Simulation summary

* In4NP2Sb (space group P3m1), P3m1 ordering, 20% unlike pairs: DFT-r2SCAN length of lattice vector a 4.099 Å, unit cell dimension c 13.79 Å, mass per unit volume 5.434 g cm⁻³, mean NN distance 2.453 Å
* PbZn7O8 (space group P3m1), (0001) in-plane biaxial strain of +4.5%: DFT-r2SCAN length of lattice vector a 6.917 Å, unit cell dimension c 5.160 Å, mass per unit volume 6.158 g cm⁻³, mean NN distance 2.020 Å, minimum first-shell distance around O 1.977 Å, longest O bond length in the first coordination shell 2.084 Å
* ZrTe2 (zirconium(IV) telluride) (space group P6_3mc): r²SCAN+rVV10 length of lattice vector a 3.994 Å, unit cell dimension c 13.79 Å, mass per unit volume 6.037 g cm⁻³, mean NN distance 2.908 Å; vs experiment: ZrTe2 (P-3m1): density = 6.38 g/cm³
* UTl3 (space group Pm-3m): DFT-PBEsol length of lattice vector a 4.654 Å, mass per unit volume 14.02 g cm⁻³, mean NN distance 3.291 Å; vs experiment: a = 4.675 Å (fcc reflections; Cu3Au type suggested, X-ray diffraction)
* InAl3STe5 (space group Cm), at 1.5 GPa: r²SCAN+rVV10 length of lattice vector a 19.87 Å, unit-cell parameter b 4.098 Å, unit cell dimension c 7.020 Å, mass per unit volume 5.087 g cm⁻³, mean NN distance 2.542 Å, minimum first-shell distance around In 2.765 Å
* C18H10Br2N2O4 (space group P21/c), at 0.5 GPa: r²SCAN+D3(BJ) length of lattice vector a 11.81 Å, unit-cell parameter b 4.775 Å, unit cell dimension c 14.23 Å, mass per unit volume 2.070 g cm⁻³, mean NN distance 1.211 Å, change in cell volume -3.302 %
* C4H4I2ZnN2 (space group Imma): rVV10 length of lattice vector a 7.321 Å, unit-cell parameter b 8.135 Å, unit cell dimension c 13.11 Å, mass per unit volume 3.398 g cm⁻³, mean NN distance 1.490 Å, minimum first-shell distance around C 1.088 Å
* Hf3ZrO8 (space group P-4m2), -2% biaxial strain in the (001) plane: DFT-r2SCAN length of lattice vector a 3.500 Å, unit cell dimension c 10.47 Å, mass per unit volume 9.767 g cm⁻³, mean NN distance 2.037 Å, minimum first-shell distance around Zr 2.047 Å, longest Zr bond length in the first coordination shell 2.047 Å
* TaPt3Se8 (space group C2/m), at 4 GPa: r²SCAN+D3(BJ) length of lattice vector a 21.86 Å, unit-cell parameter b 3.651 Å, unit cell dimension c 6.347 Å, mass per unit volume 9.571 g cm⁻³, mean NN distance 2.513 Å, minimum first-shell distance around Se 2.480 Å
* Pb4SnSe3Te2 (space group I4mm), (001) in-plane biaxial strain of +1%: DFT-HSE06 length of lattice vector a 4.497 Å, unit cell dimension c 31.44 Å, mass per unit volume 7.521 g cm⁻³, mean NN distance 3.011 Å, minimum first-shell distance around Pb 2.959 Å, longest Pb bond length in the first coordination shell 3.464 Å
* eriochalcite (H4CuO2Cl2), at 7.5 GPa: r²SCAN+D3(BJ) length of lattice vector a 7.633 Å, unit-cell parameter b 3.436 Å, unit cell dimension c 6.769 Å, mass per unit volume 3.189 g cm⁻³, mean NN distance 1.304 Å, minimum first-shell distance around Cl 1.980 Å; vs experiment: H4CuO2Cl2 (Pmna) at ambient pressure: density = 2540 kg/m³ (298 K); H4CuO2Cl2 (Pmna): a = 8.055, b = 3.729, c = 7.367 Å (100 K, diffraction, on the paper's own axes)
* SnPt3S8 (space group C2/m): r²SCAN+rVV10 length of lattice vector a 22.46 Å, unit-cell parameter b 3.578 Å, unit cell dimension c 6.189 Å, mass per unit volume 6.663 g cm⁻³, mean NN distance 2.407 Å, lattice angle β of the conventional cell 105.8 degrees
* FePtPd3Ni3 (space group Pmm2): DFT-r2SCAN length of lattice vector a 3.717 Å, unit-cell parameter b 3.803 Å, unit cell dimension c 7.451 Å, mass per unit volume 11.77 g cm⁻³, mean NN distance 2.584 Å
* H2CdF4 (space group C2/m), at 5 GPa: DFT-PBEsol length of lattice vector a 9.341 Å, unit-cell parameter b 3.825 Å, unit cell dimension c 3.792 Å, mass per unit volume 4.738 g cm⁻³, mean NN distance 1.298 Å, minimum first-shell distance around Cd 2.264 Å
* Ni5GeSi (space group P4/mmm), (110) in-plane biaxial strain of +2%: DFT-r2SCAN length of lattice vector a 3.628 Å, unit cell dimension c 6.257 Å, mass per unit volume 7.955 g cm⁻³, mean NN distance 2.349 Å, minimum first-shell distance around Ni 2.282 Å, longest Ni bond length in the first coordination shell 2.768 Å
* LiCd2InSe4 (space group I-42m), (001) in-plane biaxial strain of -1.5%: DFT-HSE06 length of lattice vector a 5.988 Å, unit cell dimension c 12.22 Å, mass per unit volume 5.021 g cm⁻³, mean NN distance 2.578 Å, minimum first-shell distance around Li 2.546 Å, longest Li bond length in the first coordination shell 2.546 Å
* TiPdCuIn (space group F-43m): DFT-r2SCAN length of lattice vector a 6.318 Å, mass per unit volume 8.763 g cm⁻³, mean NN distance 2.736 Å
* Zr2PdSi2 (space group C2/m): DFT-r2SCAN length of lattice vector a 10.29 Å, unit-cell parameter b 3.943 Å, unit cell dimension c 9.560 Å, mass per unit volume 6.707 g cm⁻³, mean NN distance 2.536 Å, lattice angle β of the conventional cell 118.2 degrees
* YbMn2Ge2 (space group I4/mmm), (001) in-plane biaxial strain of +1.6%: DFT-r2SCAN (remark: not the ground state) length of lattice vector a 4.218 Å, unit cell dimension c 10.75 Å, mass per unit volume 7.434 g cm⁻³, mean NN distance 2.676 Å, minimum first-shell distance around Yb 3.239 Å, longest Yb bond length in the first coordination shell 3.417 Å; vs experiment: unstrained YbMn2Ge2 (I4/mmm): a = 4.043, c = 10.941 Å (diffraction)
* Ca3WO6 (space group P21/c), +1% biaxial strain in the (100) plane: DFT-HSE06 length of lattice vector a 5.527 Å, unit-cell parameter b 5.877 Å, unit cell dimension c 9.831 Å, mass per unit volume 5.071 g cm⁻³, mean NN distance 2.043 Å, minimum first-shell distance around W 1.912 Å; vs experiment: Ca3WO6 (P21/c): a = 5.54, b = 5.79 Å (powder XRD, on the paper's own axes)
* SnGeSe4 (space group P-42c): DFT-PBEsol length of lattice vector a 5.824 Å, unit cell dimension c 9.947 Å, mass per unit volume 4.993 g cm⁻³, mean NN distance 2.407 Å
* ordered Mg0.5Zn0.5Ge0.5Si0.5As2 (space group I-4), -1.2% uniaxial strain parallel to [110]: DFT-HSE06 length of lattice vector a 5.738 Å, unit cell dimension c 11.16 Å, mass per unit volume 4.432 g cm⁻³, mean NN distance 2.412 Å, minimum first-shell distance around Si 2.360 Å, longest Si bond length in the first coordination shell 2.366 Å
* MgNb2S4 (space group Pnnm): DFT-HSE06 length of lattice vector a 5.751 Å, unit-cell parameter b 12.89 Å, unit cell dimension c 3.354 Å, mass per unit volume 4.521 g cm⁻³, mean NN distance 2.470 Å
* Y2ScZn6Al6 (space group Fmmm): DFT-r2SCAN length of lattice vector a 5.685 Å, unit-cell parameter b 11.00 Å, unit cell dimension c 17.07 Å, mass per unit volume 4.837 g cm⁻³, mean NN distance 2.576 Å, minimum first-shell distance around Y 3.077 Å